DFT results

- ilmenite TiNiO3: AM05 (remark: not the ground state) max. atomic spin moment m_s 1.498 Bohr magnetons [observed: ordered moment 2.3 μB (for Ni, neutron diffraction)]
- α-MoNiO4: WC max. atomic spin moment m_s 1.549 Bohr magnetons [observed: ordered moment 1.45 μB (for Ni, 1.5 K, neutron powder diffraction)]
- Ba3NiSb2O9 in P-3m1: WC max. atomic spin moment m_s 1.589 Bohr magnetons
- Mo2W3TaN6 in #156, Cr_{Mo} (site 1 of 2), 25% Cr doping: GGA-PBEsol (remark: doubtful: differences from other cells or methods may come from unequal k-meshes, smearings or other settings) max. atomic spin moment m_s 1.523 Bohr magnetons
- LuGdO3 in #62, (001) surface plane, 11.2 Å thin film: r2SCAN meta-GGA max. atomic spin moment m_s 6.760 Bohr magnetons
- HoKS2 in #166, (11-20) surface plane, 4.0 Å thin film: GGA-PBEsol (remark: not the ground state) max. atomic spin moment m_s 3.811 Bohr magnetons
- Cd8Sr12GeP15 in #8: r2SCAN meta-GGA (remark: doubtful: the moment doesn't fit the electron count, so bands are partly filled on this k-mesh) max. atomic spin moment m_s 0.088 Bohr magnetons
- GaHfF5 in #15, Nb_{Hf}, 1 out of 4: HSE06 hybrid DFT (remark: doubtful: differences from other cells or methods may come from unequal k-meshes, smearings or other settings) max. atomic spin moment m_s 0.544 Bohr magnetons